{"compound": "V8CrW", "space_group": "C2/m", "method": "PBEsol", "remark": "without LO-TO splitting", "ω_max(Γ) [1/cm]": 285}
{"compound": "Hf4PbC2As", "space_group": "P-6m2", "method": "rSCAN", "calculated band gap Eg [eV]": 0.0}
{"compound": "RbSiTe2", "space_group": "I4/mcm", "method": "PBEsol", "volume [A^3/atom]": 32}
{"compound": "HfZrTaS6", "space_group": "Cm", "method": "HISS", "calculated band gap Eg [eV]": 0.0}
{"compound": "HfSnPtSe6", "space_group": "P3m1", "system": "on the lattice of HfSnPtS6", "method": "r2SCAN+D3(BJ)", "mean distance to the closest neighbouring atom [angstrom]": 2.579, "average of the 3 shortest interatomic distances from the Se site [angstrom]": 2.579}
{"compound": "Eu2H3Br", "space_group": "P-3m1", "method": "r2SCAN", "volume [A^3/atom]": 17}
{"compound": "NaLiGe2Cl6", "space_group": "R3", "method": "vdW-DF2", "volume [A^3/atom]": 27}
{"compound": "Ni2Al3", "space_group": "I4/mmm", "method": "N12", "calculated band gap Eg [eV]": 0.0}
{"compound": "In2Al4As5Sb", "space_group": "P3m1", "system": "-0.5% biaxial strain in the (0001) plane", "method": "TASK", "calculated minimum direct band gap [eV]": 1.700}
{"compound": "HfVSn3S10", "space_group": "P3m1", "method": "r2SCAN+D3(BJ)", "E_form [eV/atom]": -0.9}
{"compound": "Ca3SiO", "space_group": "Pnma", "system": "-2.25% uniaxial strain along [100], other dimensions held", "method": "MACE-MPA-0 (machine-learned potential)", "ΔE vs. the undeformed cell [meV per atom]": 4.232, "uniaxial stress (tension positive) [GPa]": -2.832}
{"compound": "21H-silicon carbide", "method": "r2SCAN-L", "calculated band gap Eg [eV]": 1.9, "experiment": "SiC (4H polytype, P63mc): band gap 3.26 eV"}
{"compound": "Ta5Au3", "space_group": "P4/mmm", "method": "HSE06", "E_form [eV/atom]": -0.1}
{"compound": "Cs2KRbSe6", "space_group": "Cm", "method": "MS0", "electron effective mass m* [m₀]": 0.56}
{"compound": "Pt6Mn5Fe", "space_group": "C2/m", "method": "PBEsol", "remark": "not the ground state", "total magnetic moment per atom [μ_B/atom]": 1.9}
{"compound": "TiAg6Al", "space_group": "Pmm2", "method": "r2SCAN", "total magnetic moment per atom [μ_B/atom]": 0.1}